| crystal | symmetry | system | functional | remark | computed energy gap [eV] | expt. |
|---|---|---|---|---|---|---|
| B2NP | #115 | -1% [001] uniaxial strain | LDA | - | 0.4 | - |
| TiMo3Al2C2 | #156 | - | PBEsol | - | 0.0 | - |
| chromium | #229 | - | SCAN | doubtful | 0.0 | band gap 0 eV (bcc, a metal, no gap) |
| TiV2CN2 | #187 | cell parameters taken from TiW2CN2 | HSE06 | - | 0.0 | - |
| LaAgSb2 | #129 | - | LAK | - | 0.0 | band gap 0 eV (a metal, no gap) |
| ordered AlP0.5Sb0.5 | #156 | biaxially strained by -4.5% in the (0001) plane | LDA | - | 0.0 | - |
| hexagonal sodium antimonide | - | - | GW (G₀W₀@PBE) | - | 1.0 | band gap 1.1 eV (hexagonal, n-type photocathode) |
| germanium carbide | #166 | +1% [1-100] uniaxial strain | HSEsol | - | 1.1 | - |
| zinc aluminate spinel | #227 | - | HSE06@PBE | - | 6.0 | - |
| TiAl | P-3m1 | 2 + 2 superlattice | LDA | - | 0.0 | TiAl (P4/mmm): band gap 0 eV (metallic, no gap) |
| antifluorite potassium selenide | - | - | PBEsol | - | 2.1 | - |
| TiWN | #156 | - | r2SCAN | - | 0.0 | - |
| rock-salt CaS | Fm-3m | - | GW (G₀W₀@PBE) | - | 4.0 | band gap 4.43 eV (NaCl structure, 2 K, indirect, X-Gamma) |
| B3 aluminum phosphide | - | strained +3.6% in shear between [110] and [001] | PBEsol | - | 1.3 | unstrained AlP (F-43m): band gap 2.43 eV |
| cubic BAs | F-43m | +2.4% biaxial strain in the (001) plane | PBE0@PBE | - | 1.9 | unstrained BAs (cubic (zinc blende), F-43m): band gap 1.82 eV (single crystal, 300 K, UV-visible absorption) |
| MgBNi3 | #221 | - | PBEsol | - | 0.0 | - |